GeSi3 [P-4m2], -4.5% biaxial strain in the (001) plane | HSE | calculated smallest direct gap 1.440 eV
In6WO12 [No. 148], +0.75% biaxial strain in the (0001) plane | HSE06@PBE | calculated smallest direct gap 3.703 eV
KLiHI [No. 99], +3% biaxial strain in the (100) plane, other dimensions held | MS2 | calculated smallest direct gap 4.197 eV
Ag2HfMoF12 [No. 65], +1% uniaxial strain along [010] | PBE0 (remark: doubtful: the step to a band edge, which was taken from another method's bands, may not hold here) | calculated smallest direct gap 1.480 eV
ZnN4H8Br2 [No. 12], +2% biaxial strain in the (001) plane | r²SCAN | calculated smallest direct gap 5.047 eV
Mg2Cd3HgTe6 [No. 8], +3% biaxial strain in the (100) plane | HSE06@PBE | calculated smallest direct gap 1.268 eV
layered perovskite Li2La2Ti3O10 | HSE | calculated smallest direct gap 3.747 eV [experimental value: band gap 3.64 eV (powder)]
Sb2GaP2As [No. 8] | PBE+D3(BJ) | calculated smallest direct gap 0.589 eV
GeZrO4 [No. 65] | GW (G0W0 from PBE) | calculated smallest direct gap 2.645 eV
gallium(III) phosphide | HSE06@PBE | calculated smallest direct gap 2.456 eV [experimental value: smallest direct gap 2.89 eV]
HfWO5 [No. 6], +2% biaxial strain in the (001) plane | PW91 | calculated smallest direct gap 0.625 eV
CuAlC2O6 [No. 148], +1.5% biaxial strain in the (0001) plane | HSE03 | calculated smallest direct gap 3.247 eV
digallium triselenide [No. 178] | HSE06@PBE | calculated smallest direct gap 2.084 eV [experimental value: Ga2Se3 (α, sphalerite, F-43m): smallest direct gap 2.1 eV]
Cu2O [Pn-3m] | LDA | calculated smallest direct gap 0.581 eV [experimental value: band gap 2.1 eV (cuprite)]
HfSiO4 [Cmmm] | GW (G0W0 from PBEsol) | calculated smallest direct gap 3.854 eV
ordered Ga1.5Al0.5O3 [No. 8], +1.6% biaxial strain in the (001) plane | HSE06@PBE | calculated smallest direct gap 4.351 eV [experimental value: Ga1.5Al0.5O3 (alloy, monoclinic beta, C2/m): band gap 5.15 eV (film, XPS energy loss onset)]
germanium(IV) sulfide [No. 137] | GW (G0W0 from PBE) | calculated smallest direct gap 2.373 eV
InGaS3 [No. 161], +1.5% biaxial strain in the (0001) plane | PBE0 | calculated smallest direct gap 2.000 eV [experimental value: unstrained InGaS3 (P61): band gap 2.73 eV (imaging spectroscopic ellipsometry)]
BaSrZr2O6 [No. 225] | MS2 | calculated smallest direct gap 3.562 eV
Sr2HfZrO6 [No. 87], +0.8% biaxial strain in the (001) plane | HSE | calculated smallest direct gap 5.514 eV
BaSnS2 [No. 14] | HSE06@PBE | calculated smallest direct gap 2.406 eV [experimental value: band gap 2.4 eV (monoclinic)]
cadmium selenide [No. 216], on the lattice of CdS | HSE06@PBE | calculated smallest direct gap 1.644 eV [experimental value: unstrained CdSe (sphalerite, F-43m): band gap 1.7 eV (300 K, direct)]
Ba2SnTiO6 [No. 225], +2% biaxial strain in the (001) plane | GGA-PBE | calculated smallest direct gap 2.485 eV
Cd3ZnSe4 [P3m1] | TASK | calculated smallest direct gap 2.113 eV
ZrPtS4 [P2/m], +2% uniaxial strain along [010] | LDA | calculated smallest direct gap 0.731 eV
thenardite (Na2SO4) [Fddd], +3% uniaxial strain along [100] | WC | calculated smallest direct gap 5.389 eV
MgAg2SiSe4 [No. 82] | HSE06@PBE | calculated smallest direct gap 2.136 eV
InPS4 [No. 82], -0.75% biaxial strain in the (100) plane | GLLB-SC | calculated smallest direct gap 4.153 eV [experimental value: unstrained InPS4 (I-4): band gap 3.44 eV]
Cs2Pb2Cl3I3 [No. 25], at 1 GPa | HSE06@PBE | calculated smallest direct gap 2.297 eV
SnSi11 [C2], on the lattice of GeSi11 | r²SCAN | calculated smallest direct gap 0.757 eV
h-scandium mononitride [No. 194] | GGA-PBE | calculated smallest direct gap 1.161 eV [experimental value: ScN (rock-salt, Fm-3m): smallest direct gap 2.1 eV]
BaCaTi2O6 [No. 225], +2.4% biaxial strain in the (001) plane | WC | calculated smallest direct gap 1.647 eV